Compound, Space group, System, measured, Functional, Remark, Result
orthorhombic Sb2Se3, Pnma, -, "a = 11.741, b = 3.962, c = 11.585 Å (orthorhombic, 40 K, Pnma setting, powder XRD, on the paper's own axes), density = 5.81 g/cm³ (orthorhombic)", r2SCAN+rVV10, -, lattice constant a 12.04 Å; lattice constant b 3.994 Å; lattice constant c 11.56 Å; density 5.742 g/cm³; mean distance to the nearest neighbour 2.651 Å
Fe1 Ga2 Ti2, "P4/mbm, tetragonal", -, -, rSCAN, -, calculated band gap 0.00 eV
Ca1 O2 Sr1, "R-3m, rhombohedral", (0001) plane strained biaxially by +1%, -, DFT-PBEsol, -, mean electron effective mass 0.53 m_e
B4 C1 Cl6 O1, "R3m, rhombohedral", under 1.5 GPa pressure, -, optB88-vdW, without LO-TO splitting, highest zone-center phonon frequency 2086 cm-1
CaPd3B, Pm-3m, -, -, hybrid DFT (HSE06), -, density of states within about 0.2 eV of the Fermi level 0.571 states/eV per atom; elastic constant C11 172.2 GPa; elastic constant C12 107.4 GPa; elastic constant C44 -15.62 GPa
Cr1 Ni6 Sn1, "P4/mmm, tetragonal", -, -, MS0, doubtful, volume 11.7 Å³/atom
Cu1 F6 Hf1, "R-3, rhombohedral", -, -, DFT-PBEsol, -, lattice constant a 5.419 Å; lattice constant c 13.84 Å; density 5.038 g/cm³; mean distance to the nearest neighbour 1.991 Å
Al1 Mn4 W1, "F-43m, cubic", -, -, vdW-DF-cx, doubtful, net magnetic moment 0.18 μB/atom
2H-WS2, P63/mmc, +2.4% shear strain between [11-20] and [1-100], "WS2 (P63/mmc): smallest direct gap = 1.97 eV (roughly, as the A exciton's energy, at an unstated temperature, by spectroscopic ellipsometry, on exfoliated multilayer flakes)", HSE06+D3, -, calculated smallest direct gap 2.368 eV; energy relative to the unstrained cell 3.032 meV/atom; shear stress 2.493 GPa
As1 Au1 Se2 Y4, "P2/m, monoclinic", uniaxial strain ∥ [010]: +1.6%, -, SevenNet-l3i5 (machine-learned potential), -, "energy relative to the unstrained cell 0.941 meV/atom; uniaxial stress, positive in tension 0.749 GPa"
Zr2Si (dizirconium silicide), "P63/mmc, hexagonal", -, Zr2Si (I4/mcm): formation enthalpy = -210 kJ/mol (298 K), RPA@r2SCAN, -, formation energy -0.60 eV/atom
Al2 Co1 Cu2, "I4/mmm, tetragonal", -, -, TASK, -, density of states within about 0.2 eV of the Fermi level 0.497 states/eV per atom; spin polarisation near the Fermi level -53.28 %; largest spin moment on one atom 1.747 μB
Fe1 Nb2 S6, "Cm, monoclinic", "[010] axis strained by +1.6%, remaining dimensions unchanged", -, DFT (LDA), -, mean electron effective mass 0.49 m_e
Ba3ZrTi2O9, P-3m1, -, -, hybrid DFT (HSE06), -, calculated band gap 3.66 eV
fcc argon, -, -, band gap = 14.2 eV (fcc), HISS, -, calculated smallest direct gap 11.04 eV; hole mass (harmonic mean over directions) 3.595 m_e
Ag1 Ti1, "Pm-3m, cubic", -, -, MACE-MPA-0 (machine-learned potential), -, bulk modulus 102 GPa
Fe1 Nb2 V3, "R-3m, rhombohedral", -, -, DFT (r2SCAN), -, lattice constant a 5.027 Å; lattice constant c 11.90 Å; density 7.541 g/cm³; mean distance to the nearest neighbour 2.593 Å; shortest distance from V to its first shell of neighbours 2.458 Å; longest distance from V to its first shell of neighbours 2.514 Å
Ni3 Pt5 Si4, "I-42m, tetragonal", "I-42m chemical order, 42% hetero-pairs", -, DFT (LDA), -, density of states within about 0.4 eV of the Fermi level 0.409 states/eV per atom
Co2 Ir1 Ti3, "P-3m1, trigonal", uniaxial strain ∥ [1-100]: +3%, -, DFT (r2SCAN), -, net magnetic moment 0.44 μB/atom
Lu1 O1 Si1, "R-3m, rhombohedral", -, -, hybrid DFT (HSE06), -, elastic Debye temperature 408.4 K
Ni1 Ta7, "I4/mmm, tetragonal", -, -, PET-OMat-S (machine-learned potential), without LO-TO splitting, highest zone-center phonon frequency 174 cm-1
KInCl3, R-3, -, -, N12, -, hole mass (harmonic mean over directions) 1.608 m_e; shear modulus (Hill average) 4.67 GPa; Young's modulus (Hill average) 12.76 GPa; elastic constant C11 24.51 GPa; elastic constant C12 15.69 GPa
Sr4AuAg3, Pmm2, on the lattice of Sr4AuZn3, -, DFT (r2SCAN), -, mean distance to the nearest neighbour 3.079 Å; mean distance from the Ag site to its 2 nearest neighbours 2.830 Å
Cd2 Cs2 K1 Mg2 Rb1 Sb4, "Fmm2, orthorhombic", uniaxial strain ∥ [100]: +1.2%, -, DFT (r2SCAN), -, "hole mass (harmonic mean over directions) 0.419 m_e; energy relative to the unstrained cell 0.676 meV/atom; uniaxial stress, positive in tension 0.506 GPa"
Ga1 Pd1 Sc1, "P63/mmc, hexagonal", -, -, PBEsol+DMFT, -, largest lasting moment of a d shell in the paramagnet 0.014 μB; largest instantaneous moment of a d shell 0.785 μB; mass enhancement of the quasiparticles 1.007
Cd1 S1 Se5 Zn5, "P3m1, trigonal", uniaxial strain ∥ [11-20]: -2.4%, -, Stillinger-Weber (force field), -, volume 22.9 Å³/atom
La2 O6 Pb1 Zn1, "R-3, rhombohedral", -, -, hybrid DFT (HSE06), -, volume 13.7 Å³/atom
Eu1 Mg5, "P6/mmm, hexagonal", -, Eu1 Mg5 (P63/mmc): volume = 28.07 Å³/atom (diffraction), hybrid DFT (HSE06), -, volume 27.7 Å³/atom
Ge1 Mn2 Rh3, "P-3m1, trigonal", under 9 GPa pressure, -, DFT-PBEsol, -, calculated band gap 0.00 eV
Hg1 P1 Sb1, "R3m, rhombohedral", -, -, DFT-PBEsol, without LO-TO splitting, highest zone-center phonon frequency 288 cm-1
Co5Al, P-62m, +2% biaxial strain in the (0001) plane, -, EAM (force field), -, "energy relative to the unstrained cell 9.142 meV/atom; mean in-plane stress, positive in tension 6.346 GPa"
As3 Au1 Ca2 Cu4, "P-4m2, tetragonal", "+2.4% equibiaxial strain in (001), other strain components zero", -, DFT (r2SCAN), -, "density of states within about 0.2 eV of the Fermi level 0.307 states/eV per atom; mean in-plane stress, positive in tension 3.742 GPa"